Compound & Space group & Case & expt. & Method & Remark & Result \\
\hline
HfZrSi4 & Pmma & (100) surface, 7.3 Å film & - & DFT-PBE & - & work function 4.28 eV \\
hexagonal ZrWSi & P$\bar{6}$2m & - & - & PET-OMat-S (machine-learned potential) & - & mean atomic volume 16.9 Å³ per atom \\
rock-salt barium oxide & - & Cl dopant on an O site, substituted fraction x = 1/16 & - & r2SCAN+D3(BJ) & doubtful: the moment doesn't fit the electron count, so bands are partly filled on this k-mesh & total spin moment per cell 0.598 Bohr magnetons; largest local spin magnetic moment μ$_{spin}$ 0.007 Bohr magnetons \\
tetragonal Pb$_3$S$_2$Se & I4/mmm & (110) face, thickness t = 11.9 Å & - & DFT (LDA) & - & ionization energy 4.66 eV \\
rock-salt zirconium nitride & Fm$\bar{3}$m & (001) face, thickness t = 11.4 Å & ZrN (Fm-3m): work function 3.9 eV & DFT-PBEsol & - & work function 2.39 eV \\
4H-zinc sulphide & - & - & a = 3.82, c = 12.48 Å (4H) & DFT-PBEsol & - & a 3.788 angstrom; c lattice constant 12.40 angstrom \\
CdI2-type iron(II) bromide & P$\bar{3}$m1 & - & - & DFT-PBEsol & - & calculated E$_g$ 0.00 eV \\
trigonal ScAgP$_2$S$_6$ & P$\bar{3}$1c & La dopant on a Sc site, substituted fraction x = 1/4 & - & DFT-PBEsol & - & calculated width of the largest electronic gap close to E$_F$ 1.782 eV; calculated HOMO-LUMO gap 1.782 eV \\
monoclinic Al$_5$InP$_4$As$_2$ & Cm & - & - & r2SCAN+D3(BJ) & doubtful: it includes the strain energy of another functional's geometry & mixing energy relative to In$_3$P$_2$As and Al$_3$P$_2$As in the Cm structure 18.64 meV/atom \\
rhombohedral NaBiSSe & R3m & - & - & HSE06@PBE & - & calculated E$_g$ 1.93 eV \\
trigonal ordered GaP$_{0.5}$As$_{0.5}$ & P3m1 & - & - & DFT-PBEsol & - & a 3.909 angstrom; c lattice constant 6.446 angstrom; mass per unit volume 4.776 g/cm^3; nearest-neighbor distance averaged over all atoms 2.381 angstrom; min. internuclear distance 2.363 angstrom \\
Zr3CN & R-3 & (0001) surface, 10.5 Å film & - & DFT-PBEsol & - & near-Fermi-level density of states (DOS, window half-width ≈ 0.2 eV) 0.729 states/eV per atom \\
zinc-blende indium phosphide & - & - & volume 25.41 Å³/atom (diffraction) & DFT-PBEsol & - & mean atomic volume 25.4 Å³ per atom \\
Sc3YGaN5 & Cmcm & - & - & PET-MAD-S 1.6 (machine-learned potential) & - & highest Γ-point phonon frequency of the simulation cell 651.6 cm-1 \\
CsCl-type LuAu & - & Zr dopant on a Lu site, doped with 6.25% zirconium & - & DFT-PBE & - & a 3.531 angstrom; average nearest-neighbor distance at the 8-coordinate dopant site 2.975 angstrom; change in average atomic volume -0.619 % \\
In2AsP & P-4m2 & - & - & MACE-MPA-0 (machine-learned potential) & - & Debye temperature from elastic wave velocities 243.3 K \\